- trigonal Zr4P3Cl2 (P-3m1, no. 164): rev-vdW-DF2 volume 20.0 A^3/atom
- rhombohedral cesium tantalum rhenium oxide Cs2Ta3ReO12 (R3m, no. 160): HSE06 volume 15.8 A^3/atom
- Cs2HgP4O12 (I-4): r²SCAN+rVV10 volume 15.8 A^3/atom
- NiAs-type TiS: r²SCAN+rVV10 volume 14.7 A^3/atom; vs experiment: volume 15.18 Å³/atom (diffraction)
- orthorhombic intermetallic Ba2Pt (Pnma, no. 62), spin polarization neglected: r2SCAN volume 44.7 A^3/atom
- orthorhombic niobium nickel silicide NbNiSi (Pnma, no. 62): r2SCAN volume 13.4 A^3/atom
- tetragonal scandium fluoride ScF3 (P4/mbm, no. 127): r2SCAN volume 16.2 A^3/atom; vs experiment: ScF3 (Pm-3m): volume 16.15 Å³/atom (300 K, diffraction)
- BiI2Br (Pnma): r²SCAN+D4 volume 41.5 A^3/atom
- monoclinic mercury bromide Hg3Br2 (C2/m, no. 12): r²SCAN+rVV10 volume 28.5 A^3/atom
- tetragonal DyScOS2 (P4/nmm, no. 129): r2SCAN volume 18.6 A^3/atom
- tetragonal KTh2Sb4Te2 (I4/mmm, no. 139): r²SCAN+rVV10 volume 32.2 A^3/atom
- hexagonal niobium sulfide Nb3S4 (P63/m, no. 176): r²SCAN+rVV10 volume 19.3 A^3/atom
- monoclinic VSbO4 (Cc, no. 9): r²SCAN+rVV10 volume 13.8 A^3/atom
- BaH2 (Pnma): r²SCAN+rVV10 volume 18.1 A^3/atom; vs experiment: volume 18.54 Å³/atom (diffraction)
- tetragonal niobium aluminum antimonide Nb2AlSb3 (P-4m2, no. 115): r2SCAN volume 20.5 A^3/atom
- cubic cesium cadmium antimonide CsCdSb (P213, no. 198): r²SCAN+rVV10 volume 39.1 A^3/atom
- orthorhombic tin oxide SnO (Pnma, no. 62): optB86b-vdW volume 19.0 A^3/atom; vs experiment: SnO (P4/nmm): volume 18.13 Å³/atom (296 K, diffraction)
- Na24BeTe7F12 (P3m1): r2SCAN volume 18.9 A^3/atom
- cubic lithium vanadium sulfide Li3VS4 (P-43m, no. 215): r²SCAN+rVV10 volume 25.3 A^3/atom
- monoclinic In3Te4Cl (Cm, no. 8): r²SCAN+rVV10 volume 35.6 A^3/atom
- Zr2Ge (I4/mcm): r2SCAN volume 20.0 A^3/atom
- monoclinic LiCd2BrCl4 (Cm, no. 8): r²SCAN+D4 volume 24.1 A^3/atom
- tetragonal lithium actinium chloride LiAcCl4 (I41/a, no. 88): r²SCAN+rVV10 volume 25.9 A^3/atom
- orthorhombic sodium aluminum germanide NaAl5Ge (Amm2, no. 38): r²SCAN+rVV10 volume 18.8 A^3/atom
- hexagonal calcium nitride Ca3N (P63/mcm, no. 193): r2SCAN volume 29.5 A^3/atom
- KCuTiS3 (Cmcm): r2SCAN volume 20.1 A^3/atom
- La5ZrIn2 (P4/mmm): r²SCAN+rVV10 volume 30.1 A^3/atom
- Hg3Ga (Pm-3m): r2SCAN volume 24.0 A^3/atom
- tetragonal potassium iridium telluride KIr2Te2 (I4/mmm, no. 139): r²SCAN+rVV10 volume 22.8 A^3/atom
- orthorhombic samarium niobium oxide Sm3NbO7 (Amm2, no. 38): r2SCAN volume 14.0 A^3/atom
- hexagonal intermetallic YNiSn (P-62m, no. 189): r2SCAN volume 19.8 A^3/atom; vs experiment: YNiSn (Pnma): volume 20.23 Å³/atom (diffraction)
- C49 ZrSi2: PBEsol volume 16.3 A^3/atom; vs experiment: volume 16.71 Å³/atom (diffraction)